Zr2CdN (Cmcm) by PET-OMat-S (machine-learned potential) (remark: without LO-TO splitting) -> highest Γ-point phonon frequency 515 1/cm
tetragonal Ba2 Cu1 N1 Ru1 (P4/mmm) by HSEsol (remark: without LO-TO splitting) -> highest Γ-point phonon frequency 720 1/cm
orthorhombic perovskite BiInO$_{3}$ (Pna2$_{1}$) by DFT-PBEsol (remark: without LO-TO splitting) -> highest Γ-point phonon frequency 569 1/cm
CsIrTe2 (R-3m), +0.75% uniaxial strain along [0001] by DFT-PBEsol (remark: without LO-TO splitting) -> highest Γ-point phonon frequency 176 1/cm
rhombohedral Al1 Cu1 Se2 (R3m) by r2SCAN+D3(BJ) (remark: without LO-TO splitting) -> highest Γ-point phonon frequency 438 1/cm
hexagonal C3 Mo1 Ti1 W1 (P$\bar{6}$) by HISS (remark: without LO-TO splitting) -> highest Γ-point phonon frequency 697 1/cm
monoclinic Nb2 Pd1 Te6 (C2/m) by r2SCAN+rVV10 (remark: without LO-TO splitting) -> highest Γ-point phonon frequency 242 1/cm
cubic Co2 Mo1 (Fd$\bar{3}$m) by DFT-PBEsol (remark: without LO-TO splitting) -> highest Γ-point phonon frequency 416 1/cm
monoclinic Cd5 S4 Se2 Zn1 (Cm) by DFT-PBEsol (remark: without LO-TO splitting) -> highest Γ-point phonon frequency 294 1/cm
rhombohedral B1 In1 P1 Sb1 (R3m) by vdW-DF3-opt1 (remark: without LO-TO splitting) -> highest Γ-point phonon frequency 670 1/cm
3R-MoSe$_{2}$, +1.5% [1$\bar{1}$00] uniaxial strain by PET-MAD-S 1.6+D3(BJ) (machine-learned potential) (remark: without LO-TO splitting) -> highest Γ-point phonon frequency 352 1/cm [experiment: MoSe2 (2H, P63/mmc): highest zone-centre phonon = 353 cm⁻¹ (few layers, film, 2 layers, 300 K, confocal Raman)]
rhombohedral Ir1 La6 O12 (R$\bar{3}$), +0.8% [0001] uniaxial strain by DFT-r2SCAN (remark: without LO-TO splitting) -> highest Γ-point phonon frequency 668 1/cm
orthorhombic Pd3 Sn1 (Pmmn) by PET-MAD-S 1.6 (machine-learned potential) (remark: without LO-TO splitting) -> highest Γ-point phonon frequency 196 1/cm
SnGe5S2Te4 (Cm), -1% uniaxial strain along [100] by DFT-PBEsol (remark: without LO-TO splitting) -> highest Γ-point phonon frequency 202 1/cm
monoclinic F3 N1 Sr3 (P2$_{1}$/m) by DFT-PBEsol (remark: without LO-TO splitting) -> highest Γ-point phonon frequency 432 1/cm
monoclinic Al2 As3 Ga2 Sb1 (C2), under biaxial strain of -1% in the (001) plane by DFT-PBEsol (remark: without LO-TO splitting) -> highest Γ-point phonon frequency 354 1/cm
tetragonal K1 Li1 Mo1 Se4 (I$\bar{4}$) by DFT-r2SCAN (remark: without LO-TO splitting) -> highest Γ-point phonon frequency 350 1/cm
FeSi-type PtAl, (111) biaxial strain, ε$_{∥}$ = +1.6%, ε$_{⊥}$ = 0 by DFT-HSE06 (remark: without LO-TO splitting) -> highest Γ-point phonon frequency 330 1/cm
tetragonal As4 Be1 Ge2 Zn1 (I$\bar{4}$2m) by DFT-r2SCAN (remark: without LO-TO splitting) -> highest Γ-point phonon frequency 522 1/cm
hexagonal Ga3 Zn1 (P$\bar{6}$m2), lattice fixed to that of ZnAl$_{3}$ by DFT-r2SCAN (remark: without LO-TO splitting) -> highest Γ-point phonon frequency 195 1/cm
tetragonal Ga2 S4 Sb1 (I4/m), under biaxial strain of +1.6% in the (001) plane by DFT-HSE06 (remark: without LO-TO splitting) -> highest Γ-point phonon frequency 395 1/cm
orthorhombic Ge1 O8 Si1 Sn2 (Cmmm) by DFT-PBEsol (remark: without LO-TO splitting) -> highest Γ-point phonon frequency 801 1/cm
cubic Mg4 Sc1 Sr1 (F$\bar{4}$3m), +0.8% [110] uniaxial strain by DFT-PBEsol (remark: without LO-TO splitting) -> highest Γ-point phonon frequency 321 1/cm
LaCuPdAu (Pmmm) by PET-OMAD-S (machine-learned potential) (remark: without LO-TO splitting) -> highest Γ-point phonon frequency 149 1/cm